In the lab, unstrained MgTe (F-43m) shows a band gap of 3.5 eV (quoted in the Experimental column of Table 1). We ran DD-RSH-CAM on cubic MgTe [F$\bar{4}$3m, no. 216] ((001) plane strained biaxially by +2.4%, remaining dimensions unchanged) and found that its calculated smallest valence-to-conduction band gap at the same k-point is 3.337 eV.